Simulation summary

In the lab, BaNiF4 (Cmc21) shows an ordered moment of 1.96 μB (for Ni, 4.2 K, powder neutron diffraction). RPBE gives BaNiF$_4$ (Cmc2$_1$, #36) a spin moment of Ni of 1.62 μB.
As measured, PbSO4 (Pnma) has a refractive index of 1.88 (anglesite, at 589 nm, single value) and a size of the birefringence of 0.017 (anglesite, single crystal, at 589 nm, natural gem crystal). r²SCAN predicts that anglesite (PbSO$_4$) (structure relaxed with r2SCAN+D4) (remark: of the electrons alone, at long wavelengths) has a refractive index of 1.88 and a birefringence of 0.0179.